Pa₃Sb₄ [No. 220]
functional: DFT-r2SCAN
density: 10.04 g/cm³
energy above competing phases: -48 meV/atom
cohesive energy: 4.85 eV/atom
states at Fermi level: 1.42 per eV per atom

CuCNO [No. 63]
functional: DFT-HSE06
calculated band gap: 3.02 eV

NaLiZnBr₄ [No. 7]
functional: r2SCAN+rVV10
static dielectric constant: 4.6

TiPN₃ [No. 38], without spin polarization
functional: DFT-r2SCAN
volume: 12.7 Å³/atom

BC₆N [No. 17]
functional: r2SCAN+D4
mean electron effective mass: 0.54 m_e

ordered Cs₀.₅Rb₀.₅Cl [No. 51]
functional: the Bethe-Salpeter equation (on r2SCAN's bands)
total oscillator strength of the first bright exciton: 2.47 per nm³
height of the lowest singlet exciton above the lowest triplet: 143.1 meV
best-polarised oscillator strength of the first bright exciton: 7.4 per nm³
binding energy of the lowest singlet exciton by the Bethe-Salpeter equation: 0.932 eV
height of the first bright exciton above the lowest singlet: 42 meV
separation of the lowest singlet from the first that isn't dark: 42 meV

SiP₂OF₂ [No. 1]
functional: DFT-HSE06
calculated band gap: 1.20 eV

CsZnBi [P213]
functional: DFT-PBE
density: 5.66 g/cm³
energy above competing phases: 35 meV/atom
cohesive energy: 1.68 eV/atom

PdPS [No. 14]
functional: DFT-HSE06
calculated band gap: 1.05 eV
experiment: PdPS (Pbcn): band gap = 1.4 eV (single crystal, 300 to 450 K, thermal gap, twice the activation energy, resistivity vs temperature)

monoclinic Cu2SiS3 [Cc]
functional: DFT-HSE06
calculated band gap: 2.52 eV
experiment: band gap = 2.56 eV (powder)

Ba4(O2)Br6 [P42/nmc]
functional: r2SCAN+rVV10
volume: 33.5 Å³/atom

Cu₂AlBS₄ [No. 121]
functional: DFT-r2SCAN
density: 3.77 g/cm³
energy above competing phases: 48 meV/atom
cohesive energy: 4.33 eV/atom

TlCa₂Nb₃O₁₀ [No. 14]
functional: DFT-r2SCAN
net magnetic moment: 0.00 μB/atom

ScZrN₂ [No. 166]
functional: r2SCAN, from the optical spectrum
plasma energy of the free electrons: 6.55 eV

LiCaPdGe [No. 62]
functional: DFT-r2SCAN
root-mean-square Fermi velocity: 4.66 10⁵ m/s
ratio of the highest to the lowest plasma frequency: 3.53

KBr₂Cl [No. 123]
functional: r2SCAN+rVV10
lowest optical vibration at Γ: -45 cm⁻¹
highest vibration at Γ, with the longitudinal shift: 266 cm⁻¹

CaCu [No. 63]
functional: DFT-r2SCAN
resistivity at 300 K of a square wire 8 nm wide in r2SCAN: 12.1 μΩ cm

K2NiF4-type Ba₂SnO₄
functional: DFT-HSE06
calculated band gap: 4.45 eV

Li2ZrF6 [P-31m]
functional: DFT-HSE06
calculated band gap: 9.04 eV

TiGeO₃ [No. 148]
functional: rev-vdW-DF2
calculated band gap: 1.18 eV

PbGeTe₂ [No. 160]
functional: r2SCAN+rVV10
density: 7.29 g/cm³
energy above competing phases: 47 meV/atom
cohesive energy: 3.27 eV/atom

LiAgCeCl6 [P312]
functional: r2SCAN+rVV10
net magnetic moment: 0.00 μB/atom

CsH [No. 221], carriers: holes
functional: full matrix elements in PBEsol, on HSE06's bands
hole mobility from full matrix elements: 140 cm²/(V s)

Li₃TiSbO₆ [No. 5]
functional: DFT-r2SCAN
electronic permittivity by r2SCAN: 3.80

YBi₂O₃ [No. 164]
functional: r2SCAN+rVV10
net magnetic moment: 0.00 μB/atom

MgHg₂F₄ [No. 107]
functional: DFT-HSE06
calculated least direct gap: 3.92 eV
calculated band gap with spin-orbit coupling: 2.61 eV

Zr₆CuBi₂ [No. 189]
functional: DFT-r2SCAN
volume: 22.4 Å³/atom

Ni₂InSn₃ [No. 42]
functional: DFT-r2SCAN
share of sunlight that a flat surface absorbs: 34 %
plasmonic quality −ε1/ε2 at 633 nm: 0.21
reflectance at 633 nm: 62 %
transmittance of daylight through a film 10 nm thick: 19 %
contrast of the reflectance between polarisations at 633 nm: 7 points
mean ε2 of the transitions between bands from 800 to 2500 nm: 48.6

Y2CI2 [R-3m]
functional: r2SCAN+rVV10
mean mass of the heavier carrier: 0.74 mₑ

Cu₂ZnGeO₄ [No. 31]
functional: r2SCAN+rVV10
calculated least direct gap: 0.39 eV

Sc₂TlC [No. 194]
functional: PBEsol with the coupling to phonons
Sommerfeld coefficient γ: 4.89 mJ/(mol K²)

ThSbTe [Immm]
functional: DFT-PBE
formation energy: -0.98 eV/atom